Calculated properties

r2SCAN meta-GGA run on face-centered cubic titanium finished: elastic constant C44 = 67.11 GPa, Poisson's ratio (Hill average) = 0.344, longitudinal speed of sound in a polycrystal = 6.032 km/s, transverse speed of sound in a polycrystal = 2.940 km/s, elastic Debye temperature = 379.8 K [experimental value: Ti (P63/mmc): Poisson's ratio = 0.34 (>99% pure), longitudinal speed of sound = 5.99 km/s (298 K), transverse speed of sound = 3.1 km/s, Debye temperature = 420 K (low-temperature value)]
PET-MAD-S 1.6+D3(BJ) (machine-learned potential) run on WMoS₂Se₂ [P3m1, #156], at 2 gigapascals finished: volume = 18.4 Å³/atom
GFN1-xTB (tight binding) run on TaSi4C5 [R3m] finished: density of states within about 0.2 eV of the Fermi level = 0.237 states/eV per atom
DFT (PBE) run on 3C-SiC [F-43m], +1.5% uniaxial strain along [110] finished: lowest optical phonon at the zone centre (negative if imaginary) = 756.8 cm⁻¹, mean electronic relative permittivity = 7.038, long-wavelength refractive index (mean over directions) = 2.653 [experimental value: unstrained SiC (3C, F-43m): electronic permittivity = 6.52, refractive index = 2.639 (at 633 nm, 300 K, electro-optic coefficient measurement)]
r2SCANh run on PbSnO₃ (lead metastannate) [I4/m, #87] finished: calculated smallest direct gap = 2.829 eV [experimental value: PbSnO3 (Fd-3m): band gap = 2.8 eV (powder, UV-vis diffuse reflectance)]
DFT (PBE) run on LiAsSe2 [Cc] finished: calculated band gap = 0.70 eV [experimental value: band gap = 1.11 eV (powder)]
WC run on K₄ZnSb₂ [C222₁, #20] (remark: doubtful) finished: hole mass (harmonic mean over directions) = 1.673 m_e
Stillinger-Weber (force field) run on Cd₃ZnSe₄ [Pm, #6], at 2 gigapascals finished: lowest optical phonon at the zone centre (negative if imaginary) = 72.63 cm⁻¹